{"compound": "rhombohedral Zn2Sc2O5", "space_group": "R3m, rhombohedral", "system": "Vac_O^0 (site 5 of 5), supercell size: 36 atoms", "method": "DFT (r2SCAN)", "computed largest gap near E_F [eV]": 1.635, "computed HOMO-LUMO gap [eV]": 1.635}
{"compound": "monoclinic ordered In0.625Al0.375P0.375As0.625", "space_group": "Pm, monoclinic", "method": "PBEsol0", "computed largest gap near E_F [eV]": 2.071, "computed HOMO-LUMO gap [eV]": 2.071}
{"compound": "orthorhombic HfO2", "space_group": "Pca2_1, orthorhombic", "method": "hybrid DFT (HSE06)", "computed largest gap near E_F [eV]": 6.008, "computed HOMO-LUMO gap [eV]": 6.008, "measured": "HfO2 (phase not stated): band gap 5.6 eV"}
{"compound": "α-TeO2", "system": "Cu_Te, substitution level 1/16", "method": "DFT (r2SCAN)", "computed largest gap near E_F [eV]": 2.396, "computed HOMO-LUMO gap [eV]": 0.000, "measured": "undoped TeO2 (α, P41212): optical gap 3.75 eV"}
{"compound": "trigonal Zn5CdS2Se4", "space_group": "P3m1, trigonal", "system": "Cl_Se (site 1 of 4), substitution level 1/12", "method": "DFT-PBEsol", "computed largest gap near E_F [eV]": 1.004, "computed HOMO-LUMO gap [eV]": 0.000}
{"compound": "monoclinic ordered CdS0.5Te0.5", "space_group": "Cm, monoclinic", "system": "Vac_Cd^0 (site 2 of 4), supercell size: 32 atoms", "method": "DD-RSH-CAM", "remark": "doubtful: the moment doesn't fit the electron count, so bands are partly filled on this k-mesh", "computed largest gap near E_F [eV]": 0.831, "computed HOMO-LUMO gap [eV]": 0.000, "total magnetic moment per cell [μB]": 1, "largest local spin magnetic moment μ_spin [μB]": 0.191}
{"compound": "monoclinic AlIn5P5As", "space_group": "Pm, monoclinic", "method": "hybrid DFT (HSE06)", "computed largest gap near E_F [eV]": 1.445, "computed HOMO-LUMO gap [eV]": 1.445}
{"compound": "trigonal ordered Ge1.5Si1.5N4", "space_group": "P3, trigonal", "system": "Vac_Ge^0 (site 1 of 2), supercell size: 28 atoms", "method": "r2SCANh", "computed largest gap near E_F [eV]": 2.078, "computed HOMO-LUMO gap [eV]": 1.017, "total magnetic moment per cell [μB]": 4, "largest local spin magnetic moment μ_spin [μB]": 0.691}
{"compound": "monoclinic ordered GaSe0.5S0.5", "space_group": "Cm, monoclinic", "method": "r2SCAN+D3(BJ)", "computed largest gap near E_F [eV]": 1.761, "computed HOMO-LUMO gap [eV]": 1.761}
{"compound": "WO3", "space_group": "P-421m", "system": "Au substituting for W, 1 in 8", "method": "hybrid DFT (HSE06)", "remark": "doubtful: the moment doesn't fit the electron count, so bands are partly filled on this k-mesh", "computed largest gap near E_F [eV]": 1.260, "computed HOMO-LUMO gap [eV]": 0.000, "total magnetic moment per cell [μB]": 0.500, "largest local spin magnetic moment μ_spin [μB]": 0.092, "measured": "undoped WO3 (P21/c): band gap 2.7 eV"}
{"compound": "orthorhombic CeSr2O4", "space_group": "Pbam, orthorhombic", "method": "DD-r2SCANH", "computed largest gap near E_F [eV]": 5.191, "computed HOMO-LUMO gap [eV]": 5.191}
{"compound": "tetragonal GaReSi", "space_group": "P4/nmm, tetragonal", "method": "hybrid DFT (HSE06)", "computed largest gap near E_F [eV]": 0.705, "computed HOMO-LUMO gap [eV]": 0.705}
{"compound": "rhombohedral Sr2NH", "space_group": "R-3m, rhombohedral", "method": "DFT-PBEsol", "computed largest gap near E_F [eV]": 1.751, "computed HOMO-LUMO gap [eV]": 1.751}
{"compound": "Na2Ca2C3O9", "space_group": "Amm2", "system": "Cl substituting for O (site 3 of 4), 2.78% Cl", "method": "hybrid DFT (HSE06)", "computed largest gap near E_F [eV]": 3.258, "computed HOMO-LUMO gap [eV]": 3.258, "total magnetic moment per cell [μB]": 1, "largest local spin magnetic moment μ_spin [μB]": 0.216, "measured": "undoped Na2Ca2C3O9 (Amm2): optical gap 6.05 eV (powder, UV cutoff edge in diffuse reflectance)"}
{"compound": "cubic TiMgF6", "space_group": "Fm-3m, cubic", "system": "Zn_Mg, substitution level 1/4", "method": "DFT-PBEsol", "computed largest gap near E_F [eV]": 4.324, "computed HOMO-LUMO gap [eV]": 4.324}
{"compound": "tetragonal Hg3BeTe4", "space_group": "I-42m, tetragonal", "method": "hybrid DFT (HSE06)", "computed largest gap near E_F [eV]": 0.799, "computed HOMO-LUMO gap [eV]": 0.799}
{"compound": "tetragonal SnZnCdSe4", "space_group": "I-4, tetragonal", "method": "DFT (r2SCAN)", "computed largest gap near E_F [eV]": 1.333, "computed HOMO-LUMO gap [eV]": 1.333}
{"compound": "YScN2", "space_group": "R3m", "system": "As substituting for N (site 8 of 8), 1 in 24", "method": "hybrid DFT (HSE06)", "computed largest gap near E_F [eV]": 0.705, "computed HOMO-LUMO gap [eV]": 0.705}
{"compound": "triclinic Au2BaSiS3Se", "space_group": "P1, triclinic", "system": "P_S (site 3 of 3), dopant: P, 16.7%", "method": "DFT-PBEsol", "computed largest gap near E_F [eV]": 0.514, "computed HOMO-LUMO gap [eV]": 0.000}
{"compound": "monoclinic SiO2", "space_group": "C2/c, monoclinic", "system": "vanadium incorporated on the silicon sublattice (site 1 of 2), dopant: V, 8.33%", "method": "DFT (r2SCAN)", "remark": "doubtful", "computed largest gap near E_F [eV]": 3.019, "measured": "undoped SiO2 (amorphous, fused silica): band gap 9.0 eV (298 K)"}
{"compound": "trigonal Zn2MgSe2Te", "space_group": "P3m1, trigonal", "method": "DD-r2SCANH", "computed largest gap near E_F [eV]": 1.817, "computed HOMO-LUMO gap [eV]": 1.817}
{"compound": "orthorhombic ordered Hg0.25Zn0.75O", "space_group": "Pmn2_1, orthorhombic", "system": "Se_O (site 2 of 3), substitution level 1/16", "method": "M06-2X", "remark": "doubtful", "computed largest gap near E_F [eV]": 4.059, "computed HOMO-LUMO gap [eV]": 4.059}
{"compound": "tetragonal ordered Ga0.25Al0.75N", "space_group": "P-4m2, tetragonal", "method": "DD-PBE0", "computed largest gap near E_F [eV]": 4.961, "computed HOMO-LUMO gap [eV]": 4.961, "measured": "Ga0.25Al0.75N (alloy, wurtzite, P63mc): band gap 5.25 eV (film, 300 K, deep-UV photoluminescence)"}
{"compound": "tetragonal Zr3GeO8", "space_group": "I-42m, tetragonal", "method": "hybrid DFT (HSE06)", "computed largest gap near E_F [eV]": 5.766, "computed HOMO-LUMO gap [eV]": 5.766}
{"compound": "tetragonal InZn2AgTe4", "space_group": "I-42m, tetragonal", "system": "Pb_In, substitution level 1/4", "method": "hybrid DFT (HSE06)", "remark": "doubtful", "computed largest gap near E_F [eV]": 0.486, "total magnetic moment per cell [μB]": 0.500, "largest local spin magnetic moment μ_spin [μB]": 0.062}
{"compound": "rhombohedral NaGeCl3", "space_group": "R3c, rhombohedral", "system": "Vac_Na^0, supercell size: 30 atoms", "method": "DFT-PBEsol", "computed largest gap near E_F [eV]": 2.027, "computed HOMO-LUMO gap [eV]": 0.000}
{"compound": "orthorhombic ordered CdS0.5Se0.5", "space_group": "I2_12_12_1, orthorhombic", "method": "r2SCAN+rVV10", "computed largest gap near E_F [eV]": 1.229, "computed HOMO-LUMO gap [eV]": 1.229}
{"compound": "rhombohedral HfV2MgO6", "space_group": "R3, rhombohedral", "method": "PBE0-1/3", "remark": "doubtful", "computed largest gap near E_F [eV]": 4.405}
{"compound": "Mg3Cd2HgTe6", "space_group": "P3m1", "system": "Bi substituting for Hg, 1 in 4", "method": "DFT-PBEsol", "computed largest gap near E_F [eV]": 0.768, "computed HOMO-LUMO gap [eV]": 0.000}
{"compound": "K2BaMnV2O8", "space_group": "P-3m1", "system": "neutral O vacancy (2-fold site), 28-atom cell", "method": "DFT-PBEsol", "remark": "doubtful", "computed largest gap near E_F [eV]": 0.925}
{"compound": "monoclinic Zn5MgO6", "space_group": "P2, monoclinic", "method": "hybrid DFT (HSE06)", "computed largest gap near E_F [eV]": 2.808, "computed HOMO-LUMO gap [eV]": 2.808}
{"compound": "CaSiN2", "space_group": "I-42d", "system": "Sb substituting for Si, 1 in 16", "method": "DFT-PBEsol", "computed largest gap near E_F [eV]": 2.551, "computed HOMO-LUMO gap [eV]": 0.173, "measured": "undoped CaSiN2 (Pbca): optical gap 4.5 eV (at an unstated temperature, by diffuse reflectance)"}